{"compound": "Hf2Ni2P3", "space_group": "C2/m", "method": "DFT (r2SCAN)", "density of states at the Fermi energy [per eV per atom]": 0.38}
{"compound": "TeO2", "space_group": "C2/c", "method": "hybrid DFT (HSE06)", "computed smallest direct gap [eV]": 4.79, "computed Eg^SOC [eV]": 3.72, "computed direct gap Eg,dir with spin-orbit coupling included [eV]": 4.75, "experiment": "TeO2 (alpha-TeO2 (paratellurite), P41212): smallest direct gap = 3.79 eV (powder, diffuse reflectance spectroscopy); TeO2 (α, P41212): optical gap = 3.75 eV"}
{"compound": "LaRh2Bi", "space_group": "R-3m", "method": "DFT (r2SCAN)", "average QTAIM charge of La [e]": 1.53, "average QTAIM charge of Rh [e]": -0.74, "average QTAIM charge of Bi [e]": -0.05}
{"compound": "MgNbRh2", "space_group": "Fm-3m", "method": "DFT (r2SCAN)", "ε2^inter(3 eV)": 21, "ε2^inter(5 eV)": 8.6}
{"compound": "Ta4Ru5Sn", "space_group": "P4/mmm", "method": "DFT (r2SCAN)", "Vzz(Sn) [×10²¹ V/m²]": -6.75, "quadrupole asymmetry parameter for tin": 0.00}
{"compound": "Y2Pd3ZnSn4", "space_group": "P-4m2", "method": "DFT (r2SCAN)", "Re(ε) at 633 nm": 0.31, "imaginary permittivity ε″ at 633 nm": 19}
{"compound": "UNb2O6", "space_group": "C2/m", "method": "r2SCAN+U", "atomic volume [Å³ per atom]": 13.2}
{"compound": "IrF3", "space_group": "Fd-3m", "method": "hybrid DFT (HSE06)", "computed band gap Eg [eV]": 3.49}
{"compound": "Ru2Be3", "space_group": "P4/mbm", "method": "DFT (r2SCAN)", "resistivity–mean free path product along the worst axis [×10⁻¹⁶ Ω m²]": 129}
{"compound": "Rb3Y2ScTe6", "space_group": "C2/m", "method": "r2SCAN+rVV10 shifted to the HSE06 gap", "computed energy difference ΔE (absorption onset minus band gap) [eV]": 0.80, "threshold energy for direct absorption of 10 per micrometer [eV]": 2.80, "589 nm absorption coefficient due to k-conserving transitions [per μm]": 0.00, "theoretical maximum power conversion efficiency of a 0.5 μm thick solar cell from direct absorption [%]": 6.3}
{"compound": "MnTiO3", "space_group": "C2/m", "method": "r2SCAN+U", "energy above the convex hull [meV atom⁻¹]": 78, "density ρ [g/cm3]": 4.27, "experiment": "MnTiO3 (R-3): density = 4.54 g/cm³ (298 K)"}
{"compound": "Pb2TeS", "space_group": "R-3m", "method": "r2SCAN+rVV10 shifted to the HSE06 gap", "computed energy difference ΔE (absorption onset minus band gap) [eV]": 0.29, "threshold energy for direct absorption of 10 per micrometer [eV]": 1.82, "589 nm absorption coefficient due to k-conserving transitions [per μm]": 25, "theoretical maximum power conversion efficiency of a 0.5 μm thick solar cell from direct absorption [%]": 24.6}
{"compound": "Ba3SrTa2O9", "space_group": "P-3m1", "method": "DFT (r2SCAN)", "elastic shear modulus [GPa]": 60.0, "elastic modulus [GPa]": 152, "Poisson coefficient": 0.27, "density ρ [g/cm3]": 7.16, "hydrostatic bulk modulus [GPa]": 105, "A^U": 0.61}
{"compound": "KAg2IBr8", "space_group": "P-1", "method": "r2SCAN+rVV10", "mean Bader atomic volume of potassium [Å3]": 21.1, "mean Bader atomic volume of silver [Å3]": 19.4, "mean Bader atomic volume of iodine [Å3]": 30.0, "mean Bader atomic volume of bromine [Å3]": 35.7}
{"compound": "Cs2Ge4O9", "space_group": "P63/m", "method": "DFT (r2SCAN)", "energy above the convex hull [meV atom⁻¹]": 0.0, "cohesive energy [eV atom⁻¹]": 4.72, "density ρ [g/cm3]": 5.18}
{"compound": "ThSi2", "space_group": "I41/amd", "method": "DFT (r2SCAN)", "mean Bader atomic volume of thorium [Å3]": 22.5, "mean Bader atomic volume of silicon [Å3]": 19.5}
{"compound": "Mg2GaGe", "space_group": "P21/m", "method": "DFT (r2SCAN)", "atomic volume [Å³ per atom]": 19.7}
{"compound": "MoCr3Ga2C2", "space_group": "P3m1", "method": "DFT (r2SCAN)", "Mo 4d contribution to N(EF) in states per eV per Mo atom": 0.53, "Cr 3d contribution to N(EF) in states per eV per Cr atom": 0.36, "Ga 4s contribution to N(EF) in states per eV per Ga atom": 0.005, "Ga 4p contribution to N(EF) in states per eV per Ga atom": 0.086, "C 2p contribution to N(EF) in states per eV per C atom": 0.041}
{"compound": "Sr2Ag4In5", "space_group": "Immm", "method": "DFT (r2SCAN)", "spectral width of the hyperbolic regime [eV]": 0.00, "⟨ε2^inter⟩ (800–2500 nm)": 43}
{"compound": "CaRh5P2", "space_group": "Immm", "method": "DFT (r2SCAN)", "Vzz(Ca) [×10²¹ V/m²]": 1.77, "quadrupole asymmetry parameter for calcium": 0.42, "modulus of the calcium nuclear quadrupole coupling e²Qq/h [MHz]": 1.75, "highest nuclear quadrupole resonance frequency of calcium [MHz]": 0.368, "Vzz(P) [×10²¹ V/m²]": 4.91, "quadrupole asymmetry parameter for phosphorus": 0.15}
{"compound": "CsHgRuCl6", "space_group": "P312", "method": "r2SCAN+rVV10", "largest spin magnetic moment in an atom-centered sphere [μ_B]": 0.72}
{"compound": "SrIrSn2Ge", "space_group": "I4mm", "method": "DFT (r2SCAN)", "volume-normalized absorption cross section of a small nanosphere in water (400–700 nm) [μm²/μm³]": 17, "volume-normalized absorption cross section of a small nanosphere in water (700–1350 nm) [μm²/μm³]": 4.9}
{"compound": "Ba2Sn3Ge2", "space_group": "C2/m", "method": "DFT (r2SCAN)", "resistivity–mean free path product along the worst axis [×10⁻¹⁶ Ω m²]": 105}
{"compound": "ReIr3", "space_group": "P63/mmc", "method": "DFT (r2SCAN)", "volume-normalized absorption cross section of a small nanosphere in water (400–700 nm) [μm²/μm³]": 6.9, "volume-normalized absorption cross section of a small nanosphere in water (700–1350 nm) [μm²/μm³]": 4.0}
{"compound": "C16H16ClN3O4", "space_group": "P-1", "method": "hybrid DFT (HSE06)", "computed smallest direct gap [eV]": 4.38, "computed Eg^SOC [eV]": 4.35}
{"compound": "C12H32Cl2MgN4O6", "space_group": "P-1", "method": "r2SCAN+rVV10", "mean Bader atomic volume of nitrogen [Å3]": 11.0, "mean Bader atomic volume of hydrogen [Å3]": 5.7, "mean Bader atomic volume of magnesium [Å3]": 4.6, "mean Bader atomic volume of carbon [Å3]": 8.4, "mean Bader atomic volume of oxygen [Å3]": 16.5, "mean Bader atomic volume of chlorine [Å3]": 36.2}
{"compound": "CsHoS2", "space_group": "R-3m", "method": "r2SCAN+rVV10", "nearest-neighbour Ho–S distance [Å]": 2.75, "nearest-neighbour Cs–S distance [Å]": 3.45}
{"compound": "SrMn2C2", "space_group": "I4/mmm", "method": "DFT (r2SCAN)", "density of states at the Fermi energy [per eV per atom]": 0.26}
{"compound": "MgPt2Zn", "space_group": "Cmmm", "method": "DFT (r2SCAN)", "nearest-neighbour Mg–Pt distance [Å]": 2.69, "nearest-neighbour Pt–Zn distance [Å]": 2.69}
{"compound": "K2CdPuS4", "space_group": "P2/m", "method": "r2SCAN+rVV10", "formation energy from the elements [eV atom⁻¹]": -1.47}
{"compound": "Sr4Sn3O10", "space_group": "I4/mmm", "system": "tin-119 Mössbauer spectra", "method": "DFT (r2SCAN)", "mean isomer shift δ with respect to CaSnO3 or SnO2 [mm/s]": -0.02}
{"compound": "LaPdSbO6", "space_group": "P312", "method": "DFT (r2SCAN)", "modulus of the antimony nuclear quadrupole coupling e²Qq/h [MHz]": 63.0, "highest nuclear quadrupole resonance frequency of antimony [MHz]": 18.9, "Vzz(O) [×10²¹ V/m²]": -11.0, "quadrupole asymmetry parameter for oxygen": 0.74, "modulus of the oxygen nuclear quadrupole coupling e²Qq/h [MHz]": 6.79, "highest nuclear quadrupole resonance frequency of oxygen [MHz]": 1.88}